Cd4S2SeTe (P3m1), P3m1 order with 10% unlike pairs / PBEsol / cell volume per atom: 28 Å^3/atom
Ni<sub>2</sub>SrAs<sub>2</sub>O<sub>8</sub> (R-3, #148) / PBE+U / cell volume per atom: 13 Å^3/atom
theta-alumina (C2/m, #12) / PET-OMat-S+D3(BJ) (machine-learned potential) / cell volume per atom: 9 Å^3/atom [expt.: volume 9.37 Å³/atom (diffraction)]
In<sub>8</sub>P<sub>7</sub>As (R3, #146) / PBE / cell volume per atom: 24 Å^3/atom
InScN<sub>2</sub> (P4/nmm, #129) / PET-MAD-S 1.6 (machine-learned potential) / cell volume per atom: 12 Å^3/atom
KBH8O7 (P-1) / PBE+D3(BJ) / cell volume per atom: 9 Å^3/atom
In<sub>2</sub>TeSe (R3m, #160) / LDA / cell volume per atom: 31 Å^3/atom
Pb2SSe (P4/mmm), +3% uniaxial strain along [001] / MACE-MPA-0 (machine-learned potential) / cell volume per atom: 29 Å^3/atom
low quartz (silica), +2% biaxial strain in the (0001) plane / Vashishta (force field) / cell volume per atom: 13 Å^3/atom [expt.: unstrained SiO2 (P3221): volume 12.56 Å³/atom (diffraction)]
HfZrSr<sub>2</sub>O<sub>6</sub> (Amm2, #38) / MACE-MPA-0 (machine-learned potential) / cell volume per atom: 15 Å^3/atom
2H-gallium phosphide / r2SCAN / cell volume per atom: 21 Å^3/atom [expt.: GaP (F-43m): volume 20.24 Å³/atom (diffraction)]
hexagonal lanthanum oxide, +1% biaxial strain in the (0001) plane / PBE / cell volume per atom: 17 Å^3/atom [expt.: unstrained La2O3 (Ia-3): volume 18.62 Å³/atom (diffraction)]